Simulation summary

Within revPBE, potassium molybdenum oxide (K<sub>2</sub>Mo<sub>3</sub>O<sub>10</sub>) [C2/c] (remark: it relaxed far from the starting structure) is found to have an a-axis length of 14.401 Å, a b lattice parameter of 9.160 Å, a unit-cell edge length c of 8.960 Å and a unit-cell angle β of 97.88 degrees.
SrCu2O2 [I41/amd] was studied in BLYP, where its a-axis length equals 5.695 Å and its unit-cell edge length c equals 9.830 Å. Experiment gives it a = 5.469, c = 9.826 Å (powder).
Within RPBE, Nb3Br8 [R-3m] (remark: it relaxed far from the starting structure) is found to have an a-axis length of 7.265 Å and a unit-cell edge length c of 49.174 Å. Experiment gives it a = 7.08, c = 38.975 Å (β).
Within r2SCANh, hexagonal Fe<sub>2</sub>P is found to have an a-axis length of 6.064 Å and a unit-cell edge length c of 3.372 Å. Experiment gives Fe2P (P-62m) a = 5.864, c = 3.46 Å (C22 type, X-ray diffraction).
EuWO4 [I41/a] was studied in BLYP, where its a-axis length equals 5.495 Å and its unit-cell edge length c equals 12.097 Å. Experimentally, it has a = 5.411, c = 11.936 Å (scheelite type).
Within PBE+D3, tantalum germanide (Ta<sub>5</sub>Ge<sub>3</sub>) [I4/mcm] is found to have an a-axis length of 6.605 Å and a unit-cell edge length c of 11.974 Å. When it is measured, a = 6.599, c = 12.01 Å (α).
FeSi-type OsSi [P2<sub>1</sub>3] was studied in BEEF-vdW, where its a-axis length equals 4.786 Å. Experimentally, it has a = 4.729 Å.
Within revPBE+D3, chalcopyrite AgAlS<sub>2</sub> [I-42d] is found to have an a-axis length of 5.688 Å and a unit-cell edge length c of 10.154 Å. Measurements on it find a = 5.707, c = 10.28 Å (chalcopyrite, 298 K).
Within PBE+D3, barium samarium indium telluride (Ba<sub>2</sub>SmInTe<sub>5</sub>) [Cmc2<sub>1</sub>] is found to have an a-axis length of 4.549 Å, a b lattice parameter of 20.102 Å and a unit-cell edge length c of 14.026 Å. In experiments on it, a = 4.535, b = 20.151, c = 14.086 Å (153 K, diffraction, on the paper's own axes).
thallium mercury sulfide (Tl<sub>2</sub>Hg<sub>3</sub>S<sub>4</sub>) [C2/c] was studied in RPBE (remark: it relaxed far from the starting structure), where its a-axis length equals 13.494 Å, its b lattice parameter equals 6.715 Å, its unit-cell edge length c equals 16.983 Å and its unit-cell angle β equals 112.36 degrees.
Within MS2, K2AgIn3Se6 [C2/c] is found to have an a-axis length of 11.743 Å, a b lattice parameter of 11.736 Å, a unit-cell edge length c of 21.438 Å and a unit-cell angle β of 98.23 degrees.
Within vdW-DF2, rock-salt SrTe is found to have an a-axis length of 6.847 Å. Experimentally, it has a = 6.66 Å (NaCl type, 298 K).
thallium mercury chloride (TlHgCl<sub>3</sub>) [Pnma] was studied in rVV10, where its a-axis length equals 8.974 Å, its b lattice parameter equals 4.268 Å and its unit-cell edge length c equals 14.352 Å. As measured, TlHgCl3 (Pnma) has a = 9.16, b = 4.355, c = 14.04 Å (powder X-ray diffraction, on the paper's own axes).
Within PBE+D3, copper niobium oxide (CuNb<sub>3</sub>O<sub>8</sub>) [P2<sub>1</sub>/c] is found to have an a-axis length of 7.536 Å, a b lattice parameter of 5.056 Å, a unit-cell edge length c of 15.313 Å and a unit-cell angle β of 107.26 degrees. Experiment gives it a = 7.536 Å (powder X-ray diffraction, on the paper's own axes).
Within revPBE, MnP-type NiSi is found to have an a-axis length of 5.204 Å, a b lattice parameter of 3.375 Å and a unit-cell edge length c of 5.651 Å. Experiment gives it a = 5.182, b = 3.334, c = 5.619 Å (powder X-ray diffraction, on the paper's own axes).
La10OSe14 [I41/acd] was studied in HSE06, where its a-axis length equals 15.946 Å and its unit-cell edge length c equals 21.081 Å. When it is measured, a = 15.888, c = 21.014 Å (153 K, diffraction).